Computed values

## TaWMoN3 (space group R3), +1.5% biaxial strain in the (0001) plane, other dimensions held
optB88-vdW results
mean density of states in a window of roughly ±0.2 eV centred on EF: 0.538 states/eV per atom
energy relative to the unstrained structure: 11.07 meV per atom
mean in-plane normal stress in the tension-positive convention: 11.08 GPa

## Au
DFT-r2SCAN results
mean density of states in a window of roughly ±0.2 eV centred on EF: 0.268 states/eV per atom
⟨vF⟩: 14.32 10⁵ m/s
isotropic shear modulus μ (Hill approximation): 19.42 GPa
E_Hill: 55.93 GPa
ν_VRH: 0.440
longitudinal wave speed cL in a polycrystal: 3.111 km s⁻¹
experimental value: shear modulus 27.6 GPa, Young's modulus 80 GPa, Poisson's ratio 0.42 (hard drawn), longitudinal speed of sound 3240 m/s (293 K, hard drawn)

## ZrAgTeSe (space group R3m)
DFT-PBE results
mean density of states in a window of roughly ±0.2 eV centred on EF: 0.585 states/eV per atom
⟨vF⟩: 3.907 10⁵ m/s

## HfNb2N3 (space group Immm), lattice parameters set to HfZr2N3 values
DFT-PBE results
mean density of states in a window of roughly ±0.2 eV centred on EF: 0.329 states/eV per atom

## Ba2Hf2Se3Te3 (space group P-6m2), pressure: 3 GPa
DFT-PBE results
mean density of states in a window of roughly ±0.2 eV centred on EF: 0.295 states/eV per atom

## Zr2CN (space group R-3m), ε_biax = -0.75% in the (0001) plane
PBE+SOC results
mean density of states in a window of roughly ±0.2 eV centred on EF: 0.248 states/eV per atom
⟨vF⟩: 8.088 10⁵ m/s

## ordered Sn2.5Ge0.5C2 (space group R3m), pressure: 5 GPa
AM05 results
mean density of states in a window of roughly ±0.2 eV centred on EF: 0.170 states/eV per atom

## NiS (space group Fm-3m)
PBE+D2 results
mean density of states in a window of roughly ±0.2 eV centred on EF: 0.676 states/eV per atom
⟨vF⟩: 6.880 10⁵ m/s

## BaAl4Si3 (space group P4/mmm), lattice parameters set to BaMg4Si3 values
DFT (LDA) results
mean density of states in a window of roughly ±0.2 eV centred on EF: 0.360 states/eV per atom

## Co2Ag (space group I4/mcm), lattice parameters set to Co2Cu values
DFT-PBE results
mean density of states in a window of roughly ±0.2 eV centred on EF: 0.944 states/eV per atom
spin polarization ratio near the Fermi energy: -69.61 %
maximum spin magnetic moment on a single atom: 1.565 μ_B

## MnCoPd3Fe3 (space group Pmm2)
DFT-PBEsol results
mean density of states in a window of roughly ±0.2 eV centred on EF: 0.918 states/eV per atom
spin polarization ratio near the Fermi energy: -65.60 %
maximum spin magnetic moment on a single atom: 3.605 μ_B

## Fe2RhNi (space group P4/mmm), ε_[001] = +1.5%, uniaxial
DFT-PBE results
mean density of states in a window of roughly ±0.2 eV centred on EF: 1.089 states/eV per atom
spin polarization ratio near the Fermi energy: -75.34 %
maximum spin magnetic moment on a single atom: 3.171 μ_B
energy relative to the unstrained structure: 1.551 meV per atom
uniaxial tensile stress (negative in compression): 2.384 GPa

## TlCuSnN2 (space group P-4m2)
BLYP results
mean density of states in a window of roughly ±0.2 eV centred on EF: 0.493 states/eV per atom

## TiTaNbSi6 (space group P2)
DFT-PBEsol results
mean density of states in a window of roughly ±0.2 eV centred on EF: 0.252 states/eV per atom

## inverse perovskite La3InN, ε_biax = -1.2% in the (001) plane
MS2 results
mean density of states in a window of roughly ±0.2 eV centred on EF: 0.483 states/eV per atom

## Fe2Co7Mn (space group P3m1)
DFT-PBE results
remark: doubtful
mean density of states in a window of roughly ±0.2 eV centred on EF: 1.159 states/eV per atom
spin polarization ratio near the Fermi energy: -31.52 %
maximum spin magnetic moment on a single atom: 2.402 μ_B